DFT results

Q: What does WC give for BiCuS₂ (space group R3̄m)?
A: The volume is 26.7 Å³/atom.
In experiments on BiCuS2 (Pnma), the volume is 21.85 Å³/atom (diffraction).

Task: estimate the DFT (LDA) result for ordered Mg₀.₅Zn₀.₅S₀.₇₅Te₀.₂₅ (space group Amm2) ([010] axis strained uniaxially by -3.6%).
Answer: volume 22.1 Å³/atom

Task: estimate the DFT (PBEsol) result for WTaN (space group P4/nmm).
Answer: volume 12.3 Å³/atom

Q: What does DFT (PBEsol) give for CdZnMgSeTe₂ (space group C2)?
A: The volume is 29.4 Å³/atom.

Task: estimate the DFT (PBEsol) result for Ti₃Nb (space group I4/mmm).
Answer: volume 16.8 Å³/atom

Q: What does DFT (r2SCAN) give for SnTiS₂Se₂ (space group C2)?
A: The volume is 28.9 Å³/atom.

Q: What does PET-OMAD-S (machine-learned potential) give for Ca3YPt4Cd2 (space group C2)?
A: The volume is 21.5 Å³/atom.

Q: What does BEEF-vdW give for ZrPtS2Se2 (space group Pm)?
A: The volume is 24.2 Å³/atom.

Task: estimate the HSE06+D3(BJ) result for silicon phosphide (SiP) (space group C2/m).
Answer: volume 19.1 Å³/atom
As measured, SiP (Cmc21) has a volume of 20.64 Å³/atom (293 K, diffraction).

Q: What does DFT (r2SCAN) give for Ni₂Si₃ (space group P6₃/mmc)?
A: The volume is 12.8 Å³/atom.

Task: estimate the DFT (PBEsol) result for ordered LiIn₀.₅Al₀.₅SSe (space group C2).
Answer: volume 22.5 Å³/atom

Q: What does PET-OMAD-S (machine-learned potential) give for NiIrMo₂ (space group Pmmm)?
A: The volume is 13.7 Å³/atom.

Q: What does HSE06+D3 give for sulfur dioxide (SO₂) (space group P1) (1 GPa)?
A: The volume is 17.4 Å³/atom.
When SO2 (Aea2) at ambient pressure is measured, the volume is 18.45 Å³/atom (143 K, diffraction).

Task: estimate the DFT (r2SCAN) result for Cu₂Pt (space group Fm3̄m).
Answer: volume 15.7 Å³/atom

Task: estimate the DFT (r2SCAN) result for ordered Y₂P₀.₅Sb₀.₅Bi (space group P2/m).
Answer: volume 28.8 Å³/atom

Q: What does MS0 give for hafnium indium carbide MAX phase (4 GPa)?
A: The volume is 16.9 Å³/atom.

Q: What does DFT (r2SCAN) give for KGaTe2 (space group I4/mcm)?
A: The volume is 32.6 Å³/atom.

Task: estimate the vdW-DF2 result for ZrSiC₂ (space group P6₃mc) (-0.75% equibiaxial strain in (0001)).
Answer: volume 14.0 Å³/atom

Task: estimate the DFT (r2SCAN) result for SnSi3 (space group Cmcm) (-2.25% biaxial strain in the (100) plane).
Answer: volume 22.7 Å³/atom

Task: estimate the HSE12 result for SnGe3 (space group R-3m).
Answer: volume 25.7 Å³/atom

Q: What does DFT (r2SCAN) give for Al₃PtTi₂ (space group R3̄m)?
A: The volume is 15.6 Å³/atom.

Q: What does PET-OMat-S (machine-learned potential) give for NiTi₂ (space group I4/mmm)?
A: The volume is 14.6 Å³/atom.
In the lab, NiTi2 (Fd-3m) shows a volume of 15.11 Å³/atom (diffraction).

Task: estimate the TM result for rutile MoO2 (space group P42/mnm).
Answer: volume 11.5 Å³/atom
As measured, MoO2 (P42/mnm) has a volume of 11.02 Å³/atom (diffraction).

Q: What does DFT (LDA) give for SnCuAg (space group I4/mmm)?
A: The volume is 17.2 Å³/atom.

Task: estimate the DFT (r2SCAN) result for Mg₃BaTe₄ (space group Pm3̄m).
Answer: volume 32.0 Å³/atom

Task: estimate the PET-OMAD-S (machine-learned potential) result for Zn₃CaSr₂Ba₆ (space group Cmm2).
Answer: volume 41.5 Å³/atom

Q: What does DFT (LDA) give for AlHg₂AgSe₄ (space group I4̄2m)?
A: The volume is 25.6 Å³/atom.

Task: estimate the HSE12s result for ordered Hf₁.₂₅Zr₀.₇₅S (space group Cm).
Answer: volume 19.6 Å³/atom

Task: estimate the DFT (r2SCAN) result for SnCu₂Zr (space group P6₃/mmc).
Answer: volume 16.8 Å³/atom

Task: estimate the HISS+SOC result for Si₆CSn₅ (space group C2).
Answer: volume 22.9 Å³/atom

Q: What does DFT (PBEsol) give for molybdenum mononitride (MoN) (space group P6₃/mmc) (-2.4% equibiaxial strain in (112̄0))?
A: The volume is 9.5 Å³/atom.
In experiments on unstrained MoN (P63mc), the volume is 10.01 Å³/atom (diffraction).

Task: estimate the PET-OMAD-S (machine-learned potential) result for CuSrH₃ (space group Cmc2₁) (2.5 GPa).
Answer: volume 11.3 Å³/atom